First-principles data

Ba2Ca2SnSbF in Cmcm was studied in r2SCAN, where its V/N equals 31.8 Å³/atom. tetragonal B$_2$SeS$_2$ in I4$_1$md was studied in r2SCAN+rVV10, where its V/N equals 15.7 Å³/atom. Within r2SCAN, the (10-12) surface of YbCuSb in P63/mmc is found to have a surface formation energy of 0.83 J m-2. takedaite (tricalcium borate) was studied in r2SCAN, where its net magnetic moment μ equals 0.00 μB/atom. Within r2SCAN, hexagonal MoNi$_2$P$_3$ in P$\bar{6}$m2 is found to have a net magnetic moment μ of 0.00 μB/atom. rhombohedral Ti$_3$Ta$_2$Ga$_2$C$_4$ in R$\bar{3}$m was studied in r2SCAN, where its heat of formation equals -0.78 eV per atom. Within r2SCAN+rVV10, a (0001)-oriented surface of rhombohedral LiTh$_4$Sb$_2$Te$_3$ in R$\bar{3}$m is found to have a surface formation energy of 0.32 J m-2. Experiment gives SnS (Pnma) a volume of 24.31 Å³/atom (diffraction). α-stannous sulfide was studied in r2SCAN, where its V/N equals 25.5 Å³/atom. In the lab, LiPN2 (I-42d) shows a volume of 9.31 Å³/atom (diffraction). Within r2SCAN, chalcopyrite-type LiPN$_2$ is found to have a V/N of 9.3 Å³/atom. Within r2SCAN+rVV10, 1T-platinum ditelluride is found to have an area-normalized exfoliation energy of 26.3 meV Å⁻². monoclinic AcCuS$_2$ in P2$_1$/c was studied in r2SCAN, where its volumetric mass density equals 6.20 g/cm3, its decomposition energy (negative if stable) equals -16 meV per atom and its cohesive energy equals 5.02 eV per atom. Within PBE, H3CO–Si–Si–Cl dimers at +2% strain is found to have a destabilization energy from strain and crowding of 0.11 eV per dimer and an ionisation energy of 4.53 eV. rhombohedral Ca$_2$IrGaC$_6$ in R3m was studied in r2SCAN, where its net magnetic moment μ equals 0.00 μB/atom. Within r2SCAN, orthorhombic tantalum oxide trifluoride in Cmcm is found to have a volumetric mass density of 6.35 g/cm3, a decomposition energy (negative if stable) of -36 meV per atom and a cohesive energy of 6.11 eV per atom. Within HSE06, tetragonal PbTiO3 in P4mm is found to have a calculated smallest direct gap of 3.98 eV. Within r2SCAN+rVV10, a (110)-oriented surface of orthorhombic TlAsS$_3$ in Immm is found to have a semilocal IP of 6.11 eV and an E$_{vac}$ − E$_{CBM}$ (semilocal DFT) of 4.88 eV. Within r2SCAN, hexagonal SmPdAs in P6$_3$mc (remark: 4f moments left out) is found to have a net magnetic moment μ of 0.00 μB/atom. Within r2SCAN+rVV10, rhombohedral Ag$_2$ICl in R$\bar{3}$m is found to have a heat of formation of -0.45 eV per atom. Within PBE, Sc3Zr in I4/mmm is found to have a heat of formation of 0.03 eV per atom. 10^17.6 cm⁻³ Si in AlGaN with 86% Al, grown at 1300 °C and Δμ(N) = −1 eV was studied in r2SCAN (Freysoldt), where its log₁₀(n/cm⁻³) equals 17.39, its log10 of the concentration of fixed negative charges in cm⁻³ equals 16.7 and its donor supersaturation Δμ equals -0.313 eV. Within HSE06 with PBEsol spin-orbit shift, GaSe, doped with 10^18.65 cm⁻³ P and 10^16 cm⁻³ O, grown at 400 °C with anion share 1 is found to have an acceptor level E$_A$ of 0.337 eV. Nb-doped WS$_2$ (10^20.61 cm⁻³) grown at 1100 °C with an anion share of 0.8 was studied in r2SCAN (remark: in holes, at the solubility limit), where its log10 of the doping limit in cm⁻³ equals 20.87. CaScPt in I4/mmm was studied in r2SCAN, where its V/N equals 24.0 Å³/atom. solute Zr in host Al (T = 520 °C, +0.5 GPa applied) was studied in PBEsol barriers and modes in the five-frequency model (remark: positive pressure is hydrostatic tension), where its log10 of the impurity diffusion coefficient in cm² s⁻¹ equals -13.52. Within r2SCAN, Na8O3(O2) in Cmmm is found to have a net magnetic moment μ of 0.00 μB/atom. Sr2N in R-3m (no spin) was studied in r2SCAN, where its calculated bandgap energy equals 0.00 eV. tetragonal YAgS$_2$ in I4$_1$md was studied in r2SCAN+rVV10, where its net magnetic moment μ equals 0.00 μB/atom. tetragonal SmRu$_2$Be$_2$ in I4/mmm was studied in r2SCAN, where its heat of formation equals -0.15 eV per atom. Within r2SCAN+rVV10, rhombohedral Cs$_4$Bi$_2$CdCl$_{12}$ in R$\bar{3}$m is found to have a heat of formation of -1.82 eV per atom. Within r2SCAN+rVV10, the (100) surface of UMoO6 in P-1 is found to have a semilocal IP of 8.88 eV and an E$_{vac}$ − E$_{CBM}$ (semilocal DFT) of 7.31 eV. Within HSE06, hexagonal Zr$_3$Tl$_2$N$_2$ in P6$_3$mc is found to have a calculated bandgap energy of 0.00 eV. HfO2: polar orthorhombic HfO2 with 1 C and 1 La added, and 1 Hf and 2 O removed, in charge state +1, structure 758e4f was studied in r2SCAN, where its ΔE vs. initial structure equals -0.75 eV.